First-principles data

Within PET-OMat-S (machine-learned potential), monoclinic TiSiC2 [Pm, no. 6] is found to have a shear modulus (Hill average) of 65.59 GPa, a Young's modulus (Hill average) of 175.0 GPa, a Poisson's ratio (Hill average) of 0.334, a longitudinal speed of sound in a polycrystal of 8.681 km/s, a transverse speed of sound in a polycrystal of 4.334 km/s and an elastic Debye temperature of 634.4 K.
Sn2CGe [R3m] was studied in PET-OMat-S (machine-learned potential), where its shear modulus (Hill average) equals 29.90 GPa, its Young's modulus (Hill average) equals 77.33 GPa, its elastic constant C11 equals 95.90 GPa, its elastic constant C12 equals 41.79 GPa, its elastic constant C13 equals 40.77 GPa and its elastic constant C33 equals 125.2 GPa.
Within SevenNet-l3i5+D3(BJ) (machine-learned potential), rhombohedral Al2PAs [R3m, no. 160] is found to have a shear modulus (Hill average) of 35.49 GPa, a Young's modulus (Hill average) of 93.80 GPa, an elastic constant C11 of 148.8 GPa, an elastic constant C12 of 67.37 GPa, an elastic constant C13 of 52.08 GPa and an elastic constant C33 of 147.5 GPa.
Within PET-OMat-S (machine-learned potential), tetragonal YRu4Al8 [I4/mmm, no. 139] is found to have a shear modulus (Hill average) of 68.07 GPa, a Young's modulus (Hill average) of 174.8 GPa, an elastic constant C11 of 251.9 GPa, an elastic constant C12 of 75.82 GPa, an elastic constant C13 of 80.70 GPa and an elastic constant C33 of 234.4 GPa.
orthorhombic Sr2Hf2SiCl5 [Immm, no. 71] was studied in MACE-MPA-0 (machine-learned potential), where its shear modulus (Hill average) equals 16.01 GPa and its Young's modulus (Hill average) equals 43.07 GPa.
Sc3GaN4 [Pm-3m] was studied in PBE, where its shear modulus (Hill average) equals 140.1 GPa, its Young's modulus (Hill average) equals 338.7 GPa, its elastic constant C11 equals 352.0 GPa, its elastic constant C12 equals 114.4 GPa, its elastic constant C44 equals 156.5 GPa and its Poisson's ratio (Hill average) equals 0.208.
Within PET-OMat-S (machine-learned potential), monoclinic In6AlN2As5 [Cm, no. 8] is found to have a shear modulus (Hill average) of 29.79 GPa, a Young's modulus (Hill average) of 76.83 GPa, a Poisson's ratio (Hill average) of 0.290, a Vickers hardness (empirical estimate) of 4.498 GPa, a longitudinal speed of sound in a polycrystal of 4.279 km/s and a transverse speed of sound in a polycrystal of 2.329 km/s.
Within EAM (force field), PdNi3 [Cmmm] is found to have a shear modulus (Hill average) of 62.02 GPa and a Young's modulus (Hill average) of 164.3 GPa.
Within EAM (force field), orthorhombic PdAg7 [Pmm2, no. 25] is found to have a shear modulus (Hill average) of 32.51 GPa and a Young's modulus (Hill average) of 88.54 GPa.
orthorhombic CaPbO2 [Pmma, no. 51] was studied in MACE-MPA-0 (machine-learned potential), where its shear modulus (Hill average) equals 23.93 GPa, its Young's modulus (Hill average) equals 61.43 GPa, its Poisson's ratio (Hill average) equals 0.283, its longitudinal speed of sound in a polycrystal equals 3.420 km/s, its transverse speed of sound in a polycrystal equals 1.880 km/s and its elastic Debye temperature equals 242.1 K.
cubic RbCdCl3 [Pm-3m] (on the lattice of CsCdCl3) was studied in PBEsol+D3, where its shear modulus (Hill average) equals 17.50 GPa, its Young's modulus (Hill average) equals 45.36 GPa, its elastic constant C11 equals 70.27 GPa, its elastic constant C12 equals 20.46 GPa and its elastic constant C44 equals 13.78 GPa.
Within PET-OMAD-S (machine-learned potential), trigonal In2AlPSb2 [P3m1, no. 156] is found to have a shear modulus (Hill average) of 24.14 GPa, a Young's modulus (Hill average) of 62.40 GPa, an elastic constant C11 of 86.39 GPa, an elastic constant C12 of 33.25 GPa, an elastic constant C13 of 29.15 GPa and an elastic constant C33 of 95.69 GPa.
cubic CoFe [Pm-3m, no. 221] was studied in MACE-MPA-0 (machine-learned potential), where its shear modulus (Hill average) equals 111.7 GPa, its Young's modulus (Hill average) equals 285.1 GPa, its energy relative to the P-6m2 structure equals -133.0 meV/atom, its Poisson's ratio (Hill average) equals 0.276, its longitudinal speed of sound in a polycrystal equals 6.648 km/s and its transverse speed of sound in a polycrystal equals 3.697 km/s.
Within MACE-MPA-0 (machine-learned potential), orthorhombic Hf3MoN2 [Amm2, no. 38] is found to have a shear modulus (Hill average) of 65.30 GPa and a Young's modulus (Hill average) of 178.7 GPa.
Within MACE-MPA-0 (machine-learned potential), rhombohedral Mo3Fe3Sn2 [R-3m, no. 166] is found to have a shear modulus (Hill average) of 27.80 GPa, a Young's modulus (Hill average) of 79.36 GPa, an elastic constant C11 of 243.5 GPa, an elastic constant C12 of 148.9 GPa, an elastic constant C13 of 143.0 GPa and an elastic constant C33 of 288.6 GPa.
Within MACE-MPA-0 (machine-learned potential), cubic Sr2PbSnO6 [Fm-3m, no. 225] is found to have a shear modulus (Hill average) of 38.76 GPa, a Young's modulus (Hill average) of 105.7 GPa, an elastic constant C11 of 250.9 GPa, an elastic constant C12 of 68.38 GPa, an elastic constant C44 of 19.97 GPa and a Poisson's ratio (Hill average) of 0.364.
monoclinic Co5AgCu2 [Pm, no. 6] was studied in EAM (force field), where its shear modulus (Hill average) equals 47.59 GPa and its Young's modulus (Hill average) equals 128.4 GPa.
orthorhombic Ti2PdCu [Pmm2, no. 25] was studied in EAM (force field), where its shear modulus (Hill average) equals 30.20 GPa, its Young's modulus (Hill average) equals 83.63 GPa, its Poisson's ratio (Hill average) equals 0.385, its longitudinal speed of sound in a polycrystal equals 4.810 km/s, its transverse speed of sound in a polycrystal equals 2.082 km/s and its elastic Debye temperature equals 278.9 K.
γ-CuI was studied in GFN1-xTB (tight binding), where its shear modulus (Hill average) equals 16.97 GPa, its Young's modulus (Hill average) equals 46.02 GPa, its elastic constant C11 equals 66.52 GPa, its elastic constant C12 equals 46.50 GPa and its elastic constant C44 equals 24.17 GPa. Experimentally, CuI (F-43m) has a C11 of 45.1 GPa (sphalerite), a C12 of 30.7 GPa (sphalerite) and a C44 of 18.2 GPa (sphalerite).
Within PBEsol, B2 TiFe is found to have a shear modulus (Hill average) of 101.9 GPa, a Young's modulus (Hill average) of 263.4 GPa, an elastic constant C11 of 417.7 GPa, an elastic constant C12 of 107.8 GPa and an elastic constant C44 of 76.55 GPa. Experimentally, TiFe (Pm-3m) has a C11 of 310 GPa (B2 (CsCl type), ultrasonic resonance and velocity), a C12 of 86 GPa (B2 (CsCl type), ultrasonic resonance and velocity) and a C44 of 74.9 GPa (B2 (CsCl type), ultrasonic resonance and velocity).
Within PET-OMAD-S (machine-learned potential), trigonal Cd3Hg3S5Se [P3m1, no. 156] is found to have a shear modulus (Hill average) of 14.33 GPa, a Young's modulus (Hill average) of 39.69 GPa, an elastic constant C11 of 77.70 GPa, an elastic constant C12 of 51.14 GPa, an elastic constant C13 of 41.93 GPa and an elastic constant C33 of 90.63 GPa.
B2 LuAu was studied in PET-MAD-S 1.6 (machine-learned potential), where its shear modulus (Hill average) equals 30.66 GPa, its Young's modulus (Hill average) equals 83.02 GPa, its elastic constant C11 equals 130.0 GPa, its elastic constant C12 equals 77.15 GPa, its elastic constant C44 equals 33.84 GPa and its Poisson's ratio (Hill average) equals 0.354.
Within PET-OMat-S (machine-learned potential), fcc Ge is found to have a shear modulus (Hill average) of 28.17 GPa, a Young's modulus (Hill average) of 75.01 GPa, an elastic constant C11 of 98.39 GPa, an elastic constant C12 of 62.08 GPa and an elastic constant C44 of 37.81 GPa. Measurements on Ge (Fd-3m) find a shear modulus of 55 GPa (polycrystal, 298 K) and a Young's modulus of 129 GPa.
Within PBE, cubic Rb4SnS4 [P-43m, no. 215] is found to have a shear modulus (Hill average) of 6.33 GPa, a Young's modulus (Hill average) of 16.41 GPa, an elastic constant C11 of 24.82 GPa, an elastic constant C12 of 7.70 GPa and an elastic constant C44 of 5.17 GPa.
Within PET-OMat-S (machine-learned potential), hexagonal CoPt2Cu [P-6m2, no. 187] is found to have a shear modulus (Hill average) of 81.32 GPa, a Young's modulus (Hill average) of 214.7 GPa, an elastic constant C11 of 330.9 GPa, an elastic constant C12 of 145.1 GPa, an elastic constant C13 of 127.0 GPa and an elastic constant C33 of 329.9 GPa.
cubic Sb [Pm-3m, no. 221] was studied in PET-OMAD-S (machine-learned potential), where its shear modulus (Hill average) equals 30.74 GPa, its Young's modulus (Hill average) equals 79.12 GPa, its elastic constant C11 equals 144.9 GPa, its elastic constant C12 equals 20.36 GPa, its elastic constant C44 equals 18.35 GPa and its Poisson's ratio (Hill average) equals 0.287. In experiments on Sb (R-3m), the Young's modulus is 77.9 GPa (as-cast). In experiments on Sb (rhombohedral, R-3m), the Poisson's ratio is 0.33 (polycrystal, derived from measured elastic moduli). In experiments on Sb (trigonal, R-3m), the shear modulus is 20 GPa.
rhombohedral SnSiO4 [R-3m, no. 166] was studied in SevenNet-0+D3(BJ) (machine-learned potential), where its shear modulus (Hill average) equals 25.07 GPa, its Young's modulus (Hill average) equals 69.43 GPa, its elastic constant C11 equals 133.8 GPa, its elastic constant C12 equals 70.38 GPa, its elastic constant C13 equals 77.50 GPa and its elastic constant C33 equals 208.0 GPa.
orthorhombic Ag4AlVO6 [F222, no. 22] was studied in SevenNet-l3i5 (machine-learned potential), where its shear modulus (Hill average) equals 30.43 GPa and its Young's modulus (Hill average) equals 82.29 GPa.
tetragonal KMgSb [P4/nmm, no. 129] was studied in LDA, where its shear modulus (Hill average) equals 16.91 GPa, its Young's modulus (Hill average) equals 42.33 GPa, its elastic constant C11 equals 63.59 GPa, its elastic constant C12 equals 10.58 GPa and its elastic constant C13 equals 16.55 GPa.
CdZnS2 [P-4m2] was studied in PET-MAD-S 1.6 (machine-learned potential), where its shear modulus (Hill average) equals 22.69 GPa, its Young's modulus (Hill average) equals 61.15 GPa, its elastic constant C11 equals 103.2 GPa, its elastic constant C12 equals 36.27 GPa, its elastic constant C13 equals 58.93 GPa and its elastic constant C33 equals 88.20 GPa.
cubic Ga3YN4 [P-43m, no. 215] (on the lattice of Ga3InN4) was studied in GFN1-xTB (tight binding), where its shear modulus (Hill average) equals 30.64 GPa, its Young's modulus (Hill average) equals 74.87 GPa, its elastic constant C11 equals 84.56 GPa, its elastic constant C12 equals 25.02 GPa, its elastic constant C44 equals 31.23 GPa and its Poisson's ratio (Hill average) equals 0.222.
Within PBE, wurtzite SiGe [P63mc] is found to have a shear modulus (Hill average) of 55.98 GPa, a Young's modulus (Hill average) of 134.2 GPa, an elastic constant C11 of 157.8 GPa, an elastic constant C12 of 38.96 GPa and an elastic constant C13 of 23.26 GPa.